DFT results

We ran r2SCAN on ordered Sc₀.₇₅Al₀.₂₅N (space group P4/mmm) and found that its formation enthalpy is -1.91 eV per atom. When AlRe₃ (space group Fm3̄m) is calculated with PET-MAD-S 1.6 (machine-learned potential), the formation enthalpy is -0.02 eV per atom. We ran PBEsol on Heusler MnNi2Ge (space group Fm-3m) and found that its formation enthalpy is -0.23 eV per atom. We ran PBE on BaSrTiSnO₆ (space group P4/nmm) (remark: doubtful) and found that its me* is 0.47 m0. When spinel ZnAl₂S₄ is calculated with PBE (remark: doubtful: the result may have an error that comes from the set-up or the analysis), the me* is 0.35 m0. When Fe2CoPt (space group Amm2) is calculated with PBE, the magnetic moment is 1.87 μ_B/atom. We ran PBE on TiPtSi (space group F4̄3m) ((001) biaxial strain, ε∥ = -2.4%, ε⊥ = 0) (remark: without LO-TO splitting) and found that its highest optical phonon frequency at Γ is 316 cm⁻¹. We ran PET-MAD-S 1.6+D3(BJ) (machine-learned potential) on ordered K₀.₅Li₀.₅AuS (space group Amm2) ((001)-plane biaxial strain: +0.8%) and found that its E_strain is 0.376 meV atom⁻¹ and its mean in-plane stress σ∥ (positive = tensile) is 0.309 GPa. We ran PBE on Y₂GaSn₂As (space group Amm2) and found that its ρ_calc is 6.402 g/cm^3, its nearest-neighbor distance averaged over all atoms is 2.978 Å, its a-axis length is 6.167 Å, its unit-cell parameter b is 4.415 Å, its c is 10.67 Å and its mean distance between the arsenic site and the 9 closest atoms is 3.128 Å. We ran PBE0@PBE on Y₄AsO₄Cl (space group P2/m) (-1% strain applied along the [010] axis) and found that its calculated smallest direct gap is 2.613 eV. When Sr2Cu3O4Br2 (space group I4/mmm) (-1% uniaxial strain along [001]) is calculated with PBEsol, the a-axis length is 5.454 Å, the c is 13.23 Å, the ρ_calc is 4.977 g/cm^3, the nearest-neighbor distance averaged over all atoms is 2.271 Å, the minimum first-shell distance around Sr is 2.599 Å and the distance from strontium to the furthest atom in its first coordination sphere is 2.599 Å. As measured, unstrained Sr2Cu3O4Br2 (I4/mmm) has a = 5.489, c = 13.306 Å (diffraction). We ran r²SCAN+D3(BJ) on ordered ReSSe₀.₂₅Te₀.₇₅ (space group Pm) and found that its ρ_calc is 8.859 g/cm^3, its nearest-neighbor distance averaged over all atoms is 2.463 Å, its a-axis length is 5.872 Å, its unit-cell parameter b is 3.134 Å, its c is 13.76 Å and its lattice parameter β (conventional cell) is 98.85 deg. When AgCu₂Sn (space group Pm) is calculated with PBE, the calculated band gap Eg is 0.00 eV. When Ag₂LiScCl₆ (space group Fm3̄m) (at 6 GPa) is calculated with AM05, the calculated band gap Eg is 1.52 eV. When MgZnO2 (space group P3m1) (P3m1 order with 17% unlike pairs) is calculated with PBEsol, the calculated band gap Eg is 1.37 eV. As measured, MgZnO2 (alloy, P63mc) has a band gap of 4.5 eV (film). When rock-salt HfN (space group Fm3̄m) (at 1.5 GPa) is calculated with PBE (remark: without LO-TO splitting), the highest optical phonon frequency at Γ is 493 cm⁻¹.